First-principles data

compound & symmetry & case & theory & average volume per atom [Å³/atom] & experiment \\
\hline
A15 Ti3Ir & Pm-3n & - & LAK & 16 & volume 15.64 Å³/atom (diffraction) \\
In2BN3 & Cmc21 & - & GGA-PBEsol & 11 & - \\
TaOCl3 & P42/mnm & at 1.5 GPa & rev-vdW-DF2 & 21 & - \\
YRu2 & P63/mmc & - & r²SCAN & 18 & - \\